Calculated properties

With DFT-LDA, we obtain for TiCoNi2Si2 (Pmc2_1, no. 26) a cell parameter a of 3.467 Å, a b lattice parameter of 6.846 Å and a cell parameter along the c axis of 5.884 Å.

Calculations on wurtzite GeC (P63mc) with PBE+D3(BJ) yield a calculated band gap of 2.4 eV.

Calculations on the BaZnF4(010) surface (Cmc2_1, no. 36) (21.8 Å thick film) with r2SCAN meta-GGA yield an E_vac − E_CBM of 2.2 eV.

Calculations on the PtNiSi2(100) surface (Pmn2_1, no. 31) (3.5 Å thick film) with DFT (PBEsol) yield an average distance from each atom to its closest neighbor of 2.358 Å, a separation of the film's two opposite outermost atomic planes of 2.616 Å and a shortest interatomic contact of 2.358 Å.

Calculations on the TiVO4(010) surface (Pc, no. 7) (9.1 Å thick film) with DFT (PBEsol) yield a net magnetization of 0.2 μB/atom.

With DFT (PBE), we obtain for ordered Sc0.25In0.5Al0.125Ga0.125N (Amm2, no. 38) (remark: doubtful: the cells may differ in a second way, such as a distortion that only some of them made, so their differences needn't come from the stated change) an E_form of -0.3 eV per atom.

With DFT (PBE), we obtain for the InGa2Sb3(100) surface (Imm2, no. 44) (4.4 Å thick film) (remark: doubtful: it includes the strain energy of another functional's geometry) a surface formation energy of 0.4 J m-2.

Calculations on the Mg2PCl(11-20) surface (P-6m2, no. 187) (6.7 Å thick film) with DFT (PBEsol) yield an E_vac − E_CBM of 3.3 eV.

With RPBE, we obtain for substitutional silicon on the phosphorus site (SiP) in Na3AlP2 (C2/c, no. 15) (substituted fraction x = 1/8) a total spin magnetic moment of the cell of 1 Bohr magnetons and a maximum atom-resolved spin moment of 0.176 Bohr magnetons.

With DFT (PBEsol), we obtain for the L12 LaTl3(111) surface (Pm-3m, no. 221) (11.1 Å thick film) an electron work function of 3.5 eV.

In the lab, the (10-10) surface of GaN (P63mc) shows an electron affinity of 4.06 eV ((10-10) face, scanning tunnelling spectroscopy in vacuum). With r2SCAN meta-GGA, we obtain for the wurtzite GaN(10-10) surface (11.0 Å thick film) an E_vac − E_CBM of 3.8 eV.

Calculations on substitutional aluminum on the silicon site (AlSi) in SnGe4Si (P3m1, no. 156) (substituted fraction x = 1/4) with PBE+D3 yield a calculated energy separation between the highest filled and lowest empty states of 0.000 eV.

With r2SCAN meta-GGA, we obtain for a neutral oxygen interstitial defect (O_i) in cubic Laves phase NaPt2 (24-atom host supercell) a maximum host-atom displacement of 0.242 Å.

With DFT (PBEsol), we obtain for the VMo2GeSi5(010) surface (Cm, no. 8) (6.8 Å thick film) an electron work function of 4.3 eV.

Experiment gives Fe2As (P4/nmm) an ordered moment of 1.28 μB (for Fe, 290 K, Fe I site). With vdW-DF-cx, we obtain for Fe2As (P4/nmm, no. 129) an electronic DOS in a window of about ±0.4 eV centered on the Fermi energy of 0.993 states/eV per atom, a spin polarisation in the vicinity of the Fermi level of -22.60 % and a maximum atom-resolved spin moment of 2.601 Bohr magnetons.

Calculations on the (10-10) surface of KMgSb (P63mc) (8.3 Å film) with PBE0@PBE yield an E_vac − E_CBM of 1.4 eV.

With PET-OMat-S (machine-learned potential), we obtain for the (110) surface of Ti2ZrCN2 (I4mm) (8.7 Å film) a surface formation energy of 1.1 J m-2.

With rVV10, we obtain for MoPtS3Se (Pm, no. 6) a cell parameter a of 5.857 Å, a b lattice parameter of 3.476 Å, a cell parameter along the c axis of 6.234 Å, a crystallographic density D_x of 6.115 g/cm3, an average distance from each atom to its closest neighbor of 2.430 Å and an interaxial angle β in the conventional cell of 94.07 deg.

With r2SCAN meta-GGA, we obtain for substitutional antimony on the sulfur site (SbS) (next to 3 Nb) in NbMoS4 (P-6m2, no. 187) (with 2.78% antimony) (remark: doubtful: the average over energy may be far from the value at the Fermi level itself, and can even change the other way) an electronic DOS in a window of about ±0.4 eV centered on the Fermi energy of 0.331 states/eV per atom.

Calculations on the (010) surface of MgZnO2 (Pmc21) (5.6 Å film) with DFT (PBEsol) yield a surface formation energy of 1.2 J m-2.

With DFT (PBE), we obtain for the ordered Hf0.5Zr0.5O2(100) surface (Cmmm, no. 65) (3.5 Å thick film) a surface formation energy of 1.9 J m-2.

With vdW-DF-C09, we obtain for substitutional lead on the gallium site (PbGa) in GaAlO3 (R32, no. 155) (substituted fraction x = 1/8) a total spin magnetic moment of the cell of 0.926 Bohr magnetons and a maximum atom-resolved spin moment of 0.247 Bohr magnetons.

With DFT (PBEsol), we obtain for neutral antisite germanium on the titanium sublattice (GeTi) in ordered TiSi0.5Ge0.5 (P2/m, no. 10) ((001) biaxial strain ε = +1.5% (indexed on the ordered crystal's axes), 24 atoms per cell) an electronic DOS in a window of about ±0.4 eV centered on the Fermi energy of 0.612 states/eV per atom.

With r2SCAN meta-GGA, we obtain for B2Te5 (I4/m, no. 87) an average volume per atom of 28 Å^3/atom.

Calculations on ScGaO3 (R3c) with DFT (PBE) yield an average volume per atom of 11 Å^3/atom.

In the lab, TaS2 (P63/mmc) shows a work function of 5.6 eV. Calculations on a free-standing 2D crystal of 2H-TaS2 (P6_3/mmc, no. 194) (2 layers thick) with PBE+D3(BJ) yield an electron work function of 6.0 eV.

With DFT (PBE), we obtain for ordered K1.5Na0.5CrO4 (P-3m1, no. 164) a calculated maximum bandgap in the neighbourhood of the Fermi energy of 3.034 eV and a calculated energy separation between the highest filled and lowest empty states of 3.034 eV.

With PBE+D3(BJ), we obtain for ordered YCI0.5Br0.5 (Cm, no. 8) an average volume per atom of 23 Å^3/atom.

Calculations on ordered Mg0.5Cd0.5Co2O4 (F-43m, no. 216) with PBEsol+U (remark: doubtful: it includes the strain energy of another functional's geometry) yield a mixing energy relative to CdCo2O4 and MgCo2O4 in the Fd-3m structure of 14.50 meV per atom.

Calculations on the ordered Hg0.5Zn0.5S0.5Se0.5(11-20) surface (P3m1, no. 156) (4.0 Å thick film) with DFT (PBE) yield an E_vac − E_CBM of 3.5 eV.

With DFT (PBEsol), we obtain for substitutional aluminum (AlGe) in Ge-IV (substituted fraction x = 1/32) a substitutional energy of 0.1 eV.

With DFT (PBE), we obtain for a neutral copper interstitial defect (Cu_i) in rutile-type CaBr2 (24-atom host supercell) a total spin magnetic moment of the cell of 1 Bohr magnetons and a maximum atom-resolved spin moment of 0.719 Bohr magnetons.